crystal  space group  theory  remark  result  experimental value
SnGaAgS<sub>4</sub>  No. 82  HSE06  -  optical dielectric constant 5.67; optical refractive index 2.38; birefringence magnitude 0.007; R (below E<sub>g</sub>) 0.167; electronic polarizability 24.0 Å³ per formula unit  -
Ti<sub>2</sub>Ca<sub>3</sub>O<sub>7</sub>  No. 44  HSE06  -  optical dielectric constant 4.36; optical refractive index 2.09; birefringence magnitude 0.023; R (below E<sub>g</sub>) 0.124; electronic polarizability 18.3 Å³ per formula unit  Ti2Ca3O7 (Cmc21): refractive index 2.22 (at 589 nm, greatest principal value)
LaRbSiS<sub>4</sub>  No. 62  HSE06  -  optical dielectric constant 4.21; optical refractive index 2.05; birefringence magnitude 0.217; R (below E<sub>g</sub>) 0.119; electronic polarizability 22.8 Å³ per formula unit  -
BiGaSe3  Ama2  HSE06  -  optical dielectric constant 8.15; optical refractive index 2.85; birefringence magnitude 0.505; R (below E<sub>g</sub>) 0.231; electronic polarizability 24.3 Å³ per formula unit  -
CH<sub>3</sub>O<sub>3</sub>PSn  No. 14  HSE06  -  optical dielectric constant 2.97; optical refractive index 1.72; birefringence magnitude 0.061; R (below E<sub>g</sub>) 0.071; electronic polarizability 10.5 Å³ per formula unit  -
BiScO4  Cmmm  r2SCAN  -  optical dielectric constant 5.39; ionic contribution to the dielectric constant 11.6; optical refractive index 2.32; birefringence magnitude 0.288; R (below E<sub>g</sub>) 0.158; electronic polarizability 11.0 Å³ per formula unit  -
PrZr3F15  R3m  r2SCAN  -  optical dielectric constant 2.43; ionic contribution to the dielectric constant 9.83; optical refractive index 1.56; birefringence magnitude 0.001; R (below E<sub>g</sub>) 0.048; electronic polarizability 21.0 Å³ per formula unit  -
KAgO  I4/mmm  r2SCAN  -  optical dielectric constant 3.65; ionic contribution to the dielectric constant 2.22; optical refractive index 1.91; birefringence magnitude 0.228; R (below E<sub>g</sub>) 0.098; electronic polarizability 7.38 Å³ per formula unit  -
Ag4CdGe2S7  Cc  HSE06  -  optical dielectric constant 5.96; optical refractive index 2.44; birefringence magnitude 0.081; R (below E<sub>g</sub>) 0.175; electronic polarizability 47.2 Å³ per formula unit  -
LaOS  No. 64  r2SCAN  -  optical dielectric constant 5.33; ionic contribution to the dielectric constant 9.95; optical refractive index 2.31; birefringence magnitude 0.235; R (below E<sub>g</sub>) 0.157; electronic polarizability 8.28 Å³ per formula unit  -
cristobalite-like GeSe<sub>2</sub>  No. 122  HSE06  -  optical dielectric constant 6.53; optical refractive index 2.55; birefringence magnitude 0.072; R (below E<sub>g</sub>) 0.191; electronic polarizability 12.5 Å³ per formula unit  GeSe2 (phase not stated): refractive index 2.65 (at 589 nm, least principal value)
Cu<sub>2</sub>La<sub>2</sub>O<sub>2</sub>TeSe  No. 99  HSE06  -  optical dielectric constant 6.86; optical refractive index 2.62; birefringence magnitude 0.184; R (below E<sub>g</sub>) 0.200; electronic polarizability 24.4 Å³ per formula unit  -
HgTlCl<sub>3</sub>  No. 62  HSE06  -  optical dielectric constant 4.06; optical refractive index 2.02; birefringence magnitude 0.098; R (below E<sub>g</sub>) 0.113; electronic polarizability 16.2 Å³ per formula unit  -
AgSbSe2F6  C2/c  HSE06  -  optical dielectric constant 2.78; optical refractive index 1.67; birefringence magnitude 0.047; R (below E<sub>g</sub>) 0.063; electronic polarizability 16.2 Å³ per formula unit  -
InMoO4  P-3m1  r2SCAN+U  -  optical dielectric constant 3.46; ionic contribution to the dielectric constant 15.5; optical refractive index 1.86; birefringence magnitude 0.099; R (below E<sub>g</sub>) 0.091; electronic polarizability 11.7 Å³ per formula unit  -
W<sub>2</sub>CuYBa<sub>4</sub>O<sub>12</sub>  No. 123  HSE06  -  optical dielectric constant 4.50; optical refractive index 2.12; birefringence magnitude 0.002; R (below E<sub>g</sub>) 0.129; electronic polarizability 37.1 Å³ per formula unit  -
cotunnite-type BaBrCl  -  r2SCAN and r2SCAN+rVV10  -  optical dielectric constant 3.19; ionic contribution to the dielectric constant 7.15; optical refractive index 1.79; birefringence magnitude 0.008; R (below E<sub>g</sub>) 0.080; electronic polarizability 9.77 Å³ per formula unit  -
BaGaB<sub>4</sub>O<sub>8</sub>(OH)·H<sub>2</sub>O  No. 2  r2SCAN  has imaginary modes  optical dielectric constant 2.62; optical refractive index 1.62; birefringence magnitude 0.075; R (below E<sub>g</sub>) 0.056; electronic polarizability 17.1 Å³ per formula unit; ω<sub>LO</sub>,max 3791 cm-1  -
Ca<sub>3</sub>SbBO<sub>3</sub>  No. 194  HSE06  -  optical dielectric constant 4.86; optical refractive index 2.20; birefringence magnitude 0.131; R (below E<sub>g</sub>) 0.141; electronic polarizability 19.6 Å³ per formula unit  -
ZrPO<sub>4</sub>F  No. 15  HSE06  -  optical dielectric constant 2.80; optical refractive index 1.67; birefringence magnitude 0.106; R (below E<sub>g</sub>) 0.063; electronic polarizability 8.69 Å³ per formula unit  -
FeBiO<sub>3</sub>  No. 160  HSE06  -  optical dielectric constant 5.76; optical refractive index 2.40; birefringence magnitude 0.106; R (below E<sub>g</sub>) 0.170; electronic polarizability 9.52 Å³ per formula unit  FeBiO3 (rhombohedral perovskite, R3c): refractive index 2.6 (at 445 nm, 298 K, approximate peak value, sol-gel film on Si, trace Bi2Fe4O9, spectroscopic ellipsometry); FeBiO3 (R3c): size of the birefringence 0.34 (at 550 nm, optically negative, 297 K, retardation measured on an oblique cut)
Al<sub>14</sub>Mg<sub>3</sub>O<sub>24</sub>  No. 8  HSE06  -  optical dielectric constant 2.90; optical refractive index 1.70; birefringence magnitude 0.011; R (below E<sub>g</sub>) 0.068; electronic polarizability 35.6 Å³ per formula unit  -
V<sub>3</sub>CaO<sub>8</sub>  No. 12  PBEsol+U  -  optical dielectric constant 5.00; ionic contribution to the dielectric constant 14.0; optical refractive index 2.24; birefringence magnitude 0.275; R (below E<sub>g</sub>) 0.146; electronic polarizability 21.7 Å³ per formula unit  -
Ga2O3  Pbcn  r2SCAN  -  optical dielectric constant 4.21; ionic contribution to the dielectric constant 11.6; optical refractive index 2.05; birefringence magnitude 0.011; R (below E<sub>g</sub>) 0.119; electronic polarizability 5.79 Å³ per formula unit  Ga2O3 (β, C2/m): electronic permittivity 3.57, refractive index 1.95 (at 589 nm)